Calculated properties

RbCdP (P63/mmc) by DFT (r2SCAN) (remark: without LO-TO splitting) → highest zone-center phonon 267 cm⁻¹
Bi2O2Se (I4/mmm), +1% (100) biaxial strain by hybrid DFT (HSE06) (remark: without LO-TO splitting) → highest zone-center phonon 434 cm⁻¹
ilmenite-type LiNbO3 by DFT (r2SCAN) (remark: without LO-TO splitting) → highest zone-center phonon 789 cm⁻¹; vs measured: highest zone-centre phonon = 738 cm⁻¹ (powder, Raman scattering)
ordered CdSe0.25Te0.75 (Pm), biaxially strained by -1.5% in the (001) plane, cell otherwise fixed by DFT (PBEsol) (remark: without LO-TO splitting) → highest zone-center phonon 185 cm⁻¹
Cd2HgSSe2 (P3m1) by Stillinger-Weber (force field) (remark: without LO-TO splitting) → highest zone-center phonon 354 cm⁻¹
CuGaSnSe4 (I-4) by DFT (PBEsol) (remark: without LO-TO splitting) → highest zone-center phonon 241 cm⁻¹
wurtzite ZnSe, under uniaxial strain of -0.5% in the [11-20] direction by PBEsol+U (remark: without LO-TO splitting) → highest zone-center phonon 214 cm⁻¹; vs measured: unstrained ZnSe (zinc blende, F-43m): highest zone-centre phonon = 205 cm⁻¹ (powder, 300 K, Raman scattering)
NiAs-type CrTe by DFT (PBEsol) (remark: without LO-TO splitting) → highest zone-center phonon 227 cm⁻¹
CaCuPtSi2 (I-4m2) by MACE-MPA-0 (machine-learned potential) (remark: without LO-TO splitting) → highest zone-center phonon 369 cm⁻¹
Bi2O2S (Pnnm) by PET-MAD-S 1.6 (machine-learned potential) (remark: without LO-TO splitting) → highest zone-center phonon 536 cm⁻¹
CsRb2At3 (P-3m1), biaxially strained by +1% in the (0001) plane, cell otherwise fixed by DFT (PBEsol) (remark: without LO-TO splitting) → highest zone-center phonon 78 cm⁻¹
PbO (Pnma), under an applied pressure of 2 GPa by DFT-LDA (remark: without LO-TO splitting) → highest zone-center phonon 507 cm⁻¹
InGa5Bi6 (P3m1) by DFT (r2SCAN) (remark: doubtful: differences from other cells or methods may come from unequal k-meshes, smearings or other settings; without LO-TO splitting) → highest zone-center phonon 186 cm⁻¹
GeIn4STe6 (P-3m1) by rVV10 (remark: without LO-TO splitting) → highest zone-center phonon 162 cm⁻¹
SrCuO2 (Cmcm), -3% biaxial strain in the (010) plane, other dimensions held by DFT (PBEsol) (remark: without LO-TO splitting) → highest zone-center phonon 647 cm⁻¹; vs measured: unstrained SrCuO2 (Cmcm): highest zone-centre phonon = 580 cm⁻¹ (single crystal, polarized far-infrared reflectivity fit)
B2PAs (Pmc2_1), biaxially strained by +2.4% in the (001) plane, cell otherwise fixed by GFN1-xTB (tight binding) (remark: without LO-TO splitting) → highest zone-center phonon 720 cm⁻¹